When NbSiAs (P4/nmm) (pressure: 2 GPa) is calculated with GGA-PBE, the volume is 16.1 Å³/atom. In experiments on NbSiAs (P4/nmm) at ambient pressure, the volume is 16.04 Å³/atom (diffraction).
When LaAgSb2 (P4/nmm) is calculated with PET-OMAD-S (machine-learned potential), the volume is 25.5 Å³/atom.
We ran GGA-PBEsol on Sc2InN3 (P-3m1) and found that its volume is 11.7 Å³/atom.
When Ta2WN3 (P-62m) is calculated with MACE-MPA-0 (machine-learned potential), the volume is 11.0 Å³/atom.
When rock-salt ScAs (Fm-3m) is calculated with AM05, the volume is 19.9 Å³/atom. Experimentally, it has a volume of 20.39 Å³/atom (diffraction).
When B2 VRu (Pm-3m) is calculated with r²SCAN, the volume is 13.4 Å³/atom. Experiment gives it a volume of 13.50 Å³/atom (diffraction).
When Al3InP4 (P-43m) is calculated with PET-OMAD-S (machine-learned potential), the volume is 21.6 Å³/atom.
When TaHfC2 (P4/mmm) is calculated with r²SCAN, the volume is 11.7 Å³/atom.
We ran PBE+D3(BJ) on SrMg3O4 (Pm-3m) and found that its volume is 11.9 Å³/atom.
We ran GGA-PBEsol on Sr2Pb (Pnma) and found that its volume is 37.6 Å³/atom. As measured, it has a volume of 38.47 Å³/atom (diffraction).
When pyrite-type RuSe2 is calculated with PET-OMAD-S (machine-learned potential), the volume is 17.2 Å³/atom. Experiment gives it a volume of 17.42 Å³/atom (diffraction).
When w-AlN (biaxial ε∥ = +1%, (0001) plane) is calculated with MEAM (force field), the volume is 10.5 Å³/atom. Measurements on unstrained AlN (P63mc) find a volume of 10.43 Å³/atom (diffraction).
We ran GFN1-xTB (tight binding) on B3 BeTe (biaxial ε∥ = +2.25%, (001) plane) and found that its volume is 22.0 Å³/atom.
When VNbCS (R3m) is calculated with r²SCAN, the volume is 12.8 Å³/atom.
When TiVB2 (P4/mmm) is calculated with r²SCAN, the volume is 10.6 Å³/atom.
We ran GGA-PBEsol on AlMoC2 (P-6m2) and found that its volume is 11.4 Å³/atom.
We ran PW91 on Al (I41/amd) and found that its volume is 19.3 Å³/atom. As measured, Al (Fm-3m) has a volume of 16.60 Å³/atom (diffraction).
We ran GFN1-xTB (tight binding) on wurtzite BN (pressure: 2.5 GPa) and found that its volume is 5.9 Å³/atom. Measurements on BN (F-43m) at ambient pressure find a volume of 5.91 Å³/atom (diffraction).
When TaNbMo2 (P2/m) is calculated with r²SCAN, the volume is 16.7 Å³/atom.
When WMo3 (P4/mmm) is calculated with GGA-PBE, the volume is 15.8 Å³/atom.
When shandite-type Ni3Sn2S2 (R-3m) is calculated with r²SCAN, the volume is 16.3 Å³/atom. In experiments on Ni3Sn2S2 (R-3m), the volume is 16.19 Å³/atom (diffraction).
When hcp Cd (P63/mmc) (pressure: 3 GPa) is calculated with r²SCAN, the volume is 20.5 Å³/atom. In experiments on Cd (P63/mmc) at ambient pressure, the volume is 21.59 Å³/atom (diffraction).
When Al2AsP (P-4m2) (superlattice with 1/1 periodicity) is calculated with GGA-PBEsol, the volume is 21.7 Å³/atom.
We ran GGA-PBEsol on hexagonal GaN and found that its volume is 11.4 Å³/atom. Measurements on GaN (P63mc) find a volume of 11.52 Å³/atom (diffraction).